First-principles data

monoclinic Cr5Te8 (C2/m, No. 12) / LAK (remark: doubtful: it includes the strain energy of another functional's geometry) / E_form -0.33 eV atom⁻¹
C30H12S4 (P-1, No. 2) / mBEEF (remark: doubtful) / CBM effective mass 2.18 m₀
ScK2H5 (P4/mmm, No. 123), same cell size and shape as K2AlH5 / PET-OMat-S (machine-learned potential) / stiffness matrix element C44 14.79 GPa / isotropic Poisson ratio (VRH) 0.323 / polycrystalline longitudinal elastic wave velocity vl 5.130 km/s / polycrystalline transverse sound velocity 2.624 km/s / Debye temperature from elastic wave velocities 348.2 K
WSrAs3 (C2/m, No. 12) / PET-OMAD-S (machine-learned potential) / lowest zone-centre optic mode frequency (negative when imaginary) 59.64 cm^-1
Rh8HfMg3 (P3m1, No. 156) / MS-B86bl (remark: doubtful: it includes the strain energy of another functional's geometry) / E_form -0.41 eV atom⁻¹
Ni2ZnBr6 (P-31m, No. 162) / rVV10 / B0 28 GPa
Al3In5Ba2 (P-4m2, No. 115) / DFT-PBEsol / V/N 26.6 A^3/atom
Ca2SnO4 (Pbam), -1.5% biaxial strain in the (010) plane / rigid-ion Morse (force field) / E_strain 4.103 meV atom⁻¹ / avg. in-plane stress (+ = tension) -3.365 GPa
carbon dioxide (Pbcn, No. 60), ε_biax = -1.5% in the (100) plane / HSE06+D3 / V/N 15.2 A^3/atom [measured: unstrained CO2 (Pa-3): volume 14.82 Å³/atom (150 K, diffraction)]
Pb2OSe (P4/nmm, No. 129) / SevenNet-0 (machine-learned potential) (remark: without LO-TO splitting) / top zone-centre optical mode 357 cm^-1
rhombohedral double perovskite TaBiBa2O6, at p = 6 GPa / G0W0+BSE / median photon energy of the optical transitions 6.492 eV
BeCd7S6Se2 (P3m1, No. 156), +2% biaxial strain in (11-20), no Poisson relaxation / MACE-MPA-0 (machine-learned potential) / E_strain 7.346 meV atom⁻¹ / avg. in-plane stress (+ = tension) 2.207 GPa
Pu2SOF2 (P-4m2) / HSE12s / magnetic moment per atom 1.67 Bohr magnetons per atom
nickel disilicide (Pnnm, No. 58) / DFT-r2SCAN / electronic DOS in a window of about ±0.4 eV centered on the Fermi energy 0.299 states/eV per atom
Ir3Ru (Pm-3m, No. 221), same cell size and shape as ZrIr3 / OFR2 / electronic DOS in a window of about ±0.2 eV centered on the Fermi energy 1.104 states/eV per atom / average Fermi velocity 5.828 10⁵ m/s
In5Cu (P4/mmm, No. 123), ε_biax = -1.5% in the (100) plane / DFT (LDA) / V/N 21.7 A^3/atom